DFT results

DFT-LDA gives a Bi-on-Mo substitution in 2H-MoS₂ (substitution level 1/8) (remark: doubtful) a net spin magnetic moment per cell of 0.001 μB and a maximum local spin moment of 0.000 μB.

GGA-PBE predicts that a neutral native Pb interstitial in K1 Pb2 [Fd-3m, cubic] (24-atom host supercell, K-rich regime) has an energy of formation of 1.75 eV.

HSE predicts that Mn substituting for Sc (site 1 of 2) in Sc2InAlN4 [P2/m] (under -0.5% of biaxial strain in the (001) plane (on the ordered crystal's own axes), 1 in 8) has a calculated ε(lowest unoccupied) − ε(highest occupied) of 1.481 eV, a net spin magnetic moment per cell of 2 μB and a maximum local spin moment of 2.038 μB.

PW91 predicts that Al1 In2 P2 Sb1(010) [Imm2, orthorhombic] (8.5 Å thick film) has an E_vac − E_VBM of 4.74 eV.

revTPSS predicts that a Si-on-As substitution in ordered In₀.₅Al₀.₅As₀.₅Sb₀.₅ [R3m, rhombohedral] (25% Si-doped) has a density of states within about 0.4 eV of the Fermi energy of 0.460 states/eV per atom.

GGA-PBEsol predicts that Hf2 Nb1 O12 Pb4 Zr1 [I4/mmm, tetragonal] (remark: doubtful) has a density of states within about 0.4 eV of the Fermi energy of 0.199 states/eV per atom.

DFT-LDA gives Li2ZrMoO6 [R-3] a m_e* of 0.63 m0.

Experimentally, AlP (F-43m) has a band gap of 2.45 eV (300 K, indirect absorption edge). PBE+D3 predicts that zincblende AlP [F-43m, cubic] has a calculated band gap of 1.67 eV.

PET-MAD-S 1.6 (machine-learned potential) predicts that In1 Sn1 [Pm-3m, cubic] has a mixing energy relative to In and Sn in the Im-3m structure of 5.614 meV per atom.

When undoped ZnTe0.5Se0.5 (alloy, F-43m) is measured, the band gap is 2.3 eV. r²SCAN gives the neutral Te vacancy in ordered ZnTe₀.₅Se₀.₅ [P-4m2, tetragonal] (periodic cell with 32 atoms) a calculated largest gap near E_F of 1.785 eV and a calculated ε(lowest unoccupied) − ε(highest occupied) of 1.785 eV.

r²SCAN predicts that the (111) surface of fluorite-type CoSi2 [Fm-3m] (15.3 Å film) has a specific surface energy of 1.69 J m⁻².

HSE gives an atomically thin sheet of ordered ZrSTe₀.₇₅Se₀.₂₅ (remark: doubtful: the step to a band edge, which was taken from another method's bands, may not hold here) a calculated band gap of 0.00 eV.